Simulation summary

La2MgTiO6 [P2_1/c] by the study of doping limits (r2SCAN, against HSE06's band edges) → n-type Fermi-level limit below E_C 0.31 eV, p-type doping limit relative to the valence band maximum 1.58 eV
Ta5N6 [P6_3/mcm] by GGA-PBEsol → atomic volume 10.9 Å^3/atom [expt.: volume 10.92 Å³/atom (diffraction)]
Mg3MoO6 [R3] by G0W0 from r2SCAN, before the exciton → calculated G₀W₀ quasiparticle gap (excitonic effects neglected) 4.50 eV
Ni5Si2 [Cccm] by RPBE → DFT-RPBE adsorption energy E_ads of H -0.63 eV, RPBE adsorption energy of OH -0.34 eV
CaSn4Te5 [I4/mmm], (110) slab, against: InP by band alignment (HSE06, as a correction to r2SCAN+rVV10) (remark: about 0.8 eV less on a face of like energy) → ΔE_c relative to InP (HSE06) 0.65 eV
HfS2 [R-3m] by r2SCAN+rVV10 → atomic volume 24.5 Å^3/atom
NiAs-type TiAs, (10-12) slab by r2SCAN+rVV10 → surface energy γ 1.65 J m-2
Mg2GeSiN4 [Pmn2_1] by evGW0 → calculated bandgap 4.80 eV
AgCuS [Cmcm] by r²SCAN → calculated bandgap 0.40 eV [expt.: AgCuS (room-temperature orthorhombic (beta), Cmc21): band gap 1.25 eV (powder, 300 K, diffuse reflectance)]
alpha-Co2Si, (013) slab, NM calculation by r²SCAN → surface energy γ 2.41 J m-2
AgCd2GaSe2S2 [Cm], neutral Se vacancy, Se-rich by r2SCAN+rVV10 → formation energy 1.31 eV
Y2C electride by r2SCAN+D4, for its lowest face → surface energy 0.93 J m-2, work function Φ 3.55 eV [expt.: work function 2.9 eV (polycrystal, photoelectron spectroscopy)]
NaMnVO4 [Pnma] by r2SCAN+U → shear elastic modulus 36 GPa, modulus of elasticity 96 GPa
Li3SmCl6 [R3] by r2SCAN+rVV10 (remark: 4f moments left out) → magnetization M 0.00 μ_B/atom
Sr7YAl16Si16O64 [P-3] by r²SCAN → atomic volume 13.6 Å^3/atom
Ti15SnO32 [P-4m2] by r2SCANh → volumetric mass density 4.07 g cm⁻³, ΔE vs. competing phases 12 meV per atom
NiSi64 [R-3m] by r2SCANh → atomic volume 19.9 Å^3/atom
Sr7MgMn4Fe4O24 [R3m], (12-32) slab by r²SCAN (remark: perhaps lowered by a distortion) → surface energy γ 1.08 J m-2
Nb5SiB2 [I4/mcm], (100) slab by r²SCAN → surface energy γ 3.04 J m-2
KSbTeO6 [Imma] by HSE → atomic volume 14.5 Å^3/atom
MnCoAl2 [P4/mmm] by r²SCAN → site magnetic moment (max.) 2.90 Bohr magnetons, magnetization 0.60 T, unsigned degree of spin polarisation at E_F 10 %, energy by which FM order is favored over the best competing order 58 meV per magnetic atom
Nd2IrCu [P2_1/m] by r²SCAN → volumetric mass density 9.71 g cm⁻³, ΔE vs. competing phases -13 meV per atom, density of states at the Fermi energy 0.67 per eV per atom
HfTiO4 [P21212] by the study of doping limits (r2SCAN, against HSE06's band edges) → n-type Fermi-level limit below E_C -0.28 eV, p-type doping limit relative to the valence band maximum 1.83 eV
K3Au3Tl2 [Cmcm] by r²SCAN → formation energy -0.29 eV per atom
perovskite KNiF3 [Pm-3m] by r²SCAN → magnetization M 0.00 μ_B/atom
CeNiRu2B2 [Cmmm], (201) surface by r²SCAN (remark: on (201), with the saddle 0.60 eV below the gas) → H2O dissociation barrier starting from the gas-phase molecule at the r2SCAN level 0.00 eV
SrMgAg2 [Pmma] by r²SCAN → volumetric mass density 5.34 g cm⁻³, ΔE vs. competing phases 104 meV per atom, E_coh 2.46 eV per atom, density of states at the Fermi energy 0.42 per eV per atom
Sb3Se4 [C2/m], (201) slab by r2SCAN+rVV10 → surface energy γ 0.12 J m-2
Be3N2 [P63/mmc] by r2SCAN+rVV10 → shear elastic modulus 190 GPa, modulus of elasticity 445 GPa
TiSiO4 [F-43m], antimony replacing silicon by the study of a defect (r2SCAN, against HSE06's band edges) → defect formation enthalpy at mid-gap E_F under the growth conditions most favourable to the defect 1.71 eV
Ag2CdSiSe3S [Cm], interstitial hydrogen by r2SCAN+rVV10, against HSE06's band edges → trap depth of the deepest defect level, relative to the nearest band edge 0.48 eV, donor depth below E_c 0.48 eV, acceptor charge transition level referenced to the VBM 1.04 eV, ΔE_form(H_i, q = +1) at the VBM 0.74 eV
Fe5NiGa6 [Cmmm] by r²SCAN → site magnetic moment (max.) 2.63 Bohr magnetons, magnetization 0.18 T, unsigned degree of spin polarisation at E_F 10 %, energy by which FM order is favored over the best competing order -123 meV per magnetic atom